formula & space group & system & theory & remark & volume per atom [Å3/atom] & observed \\
\hline
trigonal Te & P3121 & +0.5% biaxial strain in the (10-10) plane & PBE+D3(BJ) & - & 32.2 & unstrained Te (P3121): volume 33.94 Å³/atom (diffraction) \\
Cd$_{5}$SSe$_{2}$Te$_{2}$ & R3m & under biaxial strain of -4.5% in the (0001) plane & Stillinger-Weber (force field) & - & 27.7 & - \\
CoNiSi & F$\bar{4}$3m & - & SevenNet-l3i5 (machine-learned potential) & - & 12.8 & - \\
MnInAl & Fmmm & under biaxial strain of -2.4% in the (010) plane & GGA-PBEsol & - & 17.0 & - \\
PbMgFeH$_{6}$ & F$\bar{4}$3m & - & SevenNet-0 (machine-learned potential) & - & 8.9 & - \\
SnSi$_{2}$O$_{6}$ & C222 & - & GGA-PBE & - & 16.7 & - \\
CsRbAg$_{4}$I$_{6}$ & Amm2 & +2.4% [010] uniaxial strain & GGA-PBEsol & - & 38.1 & - \\
GaAl$_{3}$PAs$_{3}$ & Cm & +1.6% [010] uniaxial strain & GGA-PBE & - & 23.1 & - \\
Ga$_{2}$NSb & P3m1 & - & GGA-PBE & - & 19.0 & - \\
Pb$_{2}$SnS$_{2}$Se & Imm2 & under biaxial strain of +1.5% in the (001) plane & DFT-LDA & - & 25.4 & - \\
delta-molybdenum mononitride & P6$_{3}$mc & under biaxial strain of +2% in the (0001) plane & GGA-PBEsol & - & 10.1 & unstrained MoN (P63mc): volume 10.01 Å³/atom (diffraction) \\
beta-Hg2MoO4 & P21/c & +0.8% uniaxial strain along [001] & r²SCAN+D3(BJ) & - & 17.6 & - \\
L10 PtMn & - & - & GGA-PBEsol & not the ground state & 14.5 & volume 14.66 Å³/atom (diffraction) \\
AlB2N2P & Cm & - & DFT-LDA & - & 12.0 & - \\
BiVC$_{2}$ & P6$_{3}$mc & under biaxial strain of -2.4% in the (0001) plane & PBE+D3(BJ) & - & 16.0 & - \\
L12 TiNi3 & Pm-3m & - & SevenNet-l3i5 (machine-learned potential) & - & 11.7 & TiNi3 (P63/mmc): volume 11.67 Å³/atom (diffraction) \\
Cu$_{2}$PbO$_{2}$ & C2/c & - & DFT-LDA & - & 14.0 & volume 15.08 Å³/atom (diffraction) \\
Cs2AgBiBr6 & Fm-3m & - & GGA-PBE & - & 37.9 & - \\
SrFeCO2 & P4/mmm & - & GGA-PBEsol & - & 11.5 & - \\
Zn$_{7}$S$_{5}$Se$_{2}$ & I$\bar{4}$m2 & - & GGA-PBEsol & - & 20.1 & - \\
GaAl$_{2}$B$_{3}$N$_{6}$ & Amm2 & P = 2 GPa & PBE+D3(BJ) & - & 10.8 & - \\
NiCr$_{2}$O$_{4}$ (nickel chromite) & Imma & - & GGA-PBE & - & 10.3 & NiCr2O4 (I41/amd): volume 10.22 Å³/atom (200 K, diffraction) \\
MgAgCu & Imma & +2% uniaxial strain along [010] & GGA-PBEsol & - & 16.4 & - \\
TiSiC2 & P3m1 & +3% biaxial strain in the (0001) plane & GGA-PBEsol & - & 12.1 & - \\